DFT results

## anatase hafnium dioxide
PBEsol results
remark: without LO-TO splitting
highest Γ-point phonon frequency: 656 1/cm
lab value: HfO2 (P21/c): highest zone-centre phonon 773 cm⁻¹ (Raman scattering)

## CsHgZn3As3 [No. 25]
PBEsol results
remark: without LO-TO splitting
highest Γ-point phonon frequency: 205 1/cm

## Co4FeVS8 [No. 160]
PET-OMat-S (machine-learned potential) results
remark: without LO-TO splitting
highest Γ-point phonon frequency: 492 1/cm

## Pt3AgCu2Al2 [Pmmm]
MACE-MPA-0 (machine-learned potential) results
remark: without LO-TO splitting
highest Γ-point phonon frequency: 302 1/cm